Calculated properties

With GGA-PBEsol, we obtain for orthorhombic CrMnSb₂ (space group Pnnm) an E_f of 0.07 eV atom⁻¹.
With GGA-PBEsol, we obtain for monoclinic VCuI₂F (space group C2/m) an E_f of -0.77 eV atom⁻¹.
With GGA-PBEsol, we obtain for Au3Ag2In2Sn3 (space group Pm) an E_f of -0.06 eV atom⁻¹.
Calculations on ZrHf3Si4 (space group Pmm2) with GGA-PBE (remark: doubtful: it includes the strain energy of another functional's geometry) yield an E_f of -0.47 eV atom⁻¹.
Calculations on Mn2FePtCu4 (space group Pmm2) with GGA-PBEsol yield an E_f of 0.06 eV atom⁻¹.
Calculations on hexagonal ThHg₂ (space group P6₃/mmc) with MACE-MPA-0 (machine-learned potential) (remark: doubtful: it relaxed to a cell whose proportions differ from the given one's by over 8%) yield an E_f of -0.27 eV atom⁻¹.
With PET-OMat-S (machine-learned potential), we obtain for GeBi2Te4 (space group R3m) (remark: doubtful: it includes the strain energy of another functional's geometry) an E_f of -0.17 eV atom⁻¹. Measurements on GeBi2Te4 (R-3m) find a formation enthalpy of -114 kJ/mol.
With r²SCAN+D4, we obtain for monoclinic CaC₂-III (remark: doubtful: it includes the strain energy of another functional's geometry) an E_f of -0.19 eV atom⁻¹. Experimentally, CaC2 (α) has a formation enthalpy of -62.8 kJ/mol (298 K).
Calculations on trigonal WMoSe₃Te (space group P3m1) with SCAN (remark: doubtful: it includes the strain energy of another functional's geometry) yield an E_f of -0.45 eV atom⁻¹.
Calculations on CoNiGeSi (space group Pmm2) with GGA-PBEsol yield an E_f of -0.36 eV atom⁻¹.
Calculations on gamma-Si₃N₄ (space group Fd3̄m) with GGA-PBE (remark: doubtful: it includes the strain energy of another functional's geometry) yield an E_f of -0.95 eV atom⁻¹. As measured, it has a formation enthalpy of -776 kJ/mol (powder, oxide melt drop solution calorimetry).
With r²SCAN+rVV10, we obtain for tetragonal SrLaGaO₄ (space group I4mm) (remark: doubtful: it includes the strain energy of another functional's geometry) an E_f of -3.11 eV atom⁻¹.
With revTPSS, we obtain for rhombohedral Hf₅O₄N (space group R3̄m) (remark: doubtful: it includes the strain energy of another functional's geometry) an E_f of -2.13 eV atom⁻¹.
With SCAN, we obtain for tetragonal BaYAs (space group I4/mmm) (remark: doubtful: it includes the strain energy of another functional's geometry) an E_f of -0.79 eV atom⁻¹.
With r²SCAN, we obtain for tetragonal InRuSn₄ (space group I4/mcm) an E_f of 0.02 eV atom⁻¹.
Calculations on triclinic AlTaO₄ (space group P1) with SevenNet-l3i5 (machine-learned potential) yield an E_f of -2.84 eV atom⁻¹.
With GGA-PBE, we obtain for rhombohedral RuNiGe₄ (space group R3̄m) an E_f of -0.07 eV atom⁻¹.
Calculations on trigonal HfTiNbN₃ (space group P3̄m1) (P3̄m1 ordered phase, 0% dissimilar pairs) with MS2 (remark: doubtful: it includes the strain energy of another functional's geometry) yield an E_f of -1.58 eV atom⁻¹.
Calculations on BiSb2S3 (space group P3m1) with PBE+D3(BJ) yield an E_f of -0.32 eV atom⁻¹.
Calculations on orthorhombic AgAu₃O₈ (space group Amm2) with SevenNet-0 (machine-learned potential) (remark: doubtful: it includes the strain energy of another functional's geometry) yield an E_f of 0.28 eV atom⁻¹.
With GGA-PBE, we obtain for orthorhombic W₂Mg₃ (space group Fmmm) an E_f of 0.39 eV atom⁻¹.
With MACE-MPA-0+D3(BJ) (machine-learned potential), we obtain for anti-Ruddlesden-Popper Ca₄Sb₂O an E_f of -1.75 eV atom⁻¹.
Calculations on tetragonal MgZnF₄ (space group P4̄2₁m) with DFT-LDA (remark: doubtful: it includes the strain energy of another functional's geometry) yield an E_f of -3.14 eV atom⁻¹.
With GGA-PBE, we obtain for monoclinic Sn₃C₂Ge (space group Pm) an E_f of 0.72 eV atom⁻¹.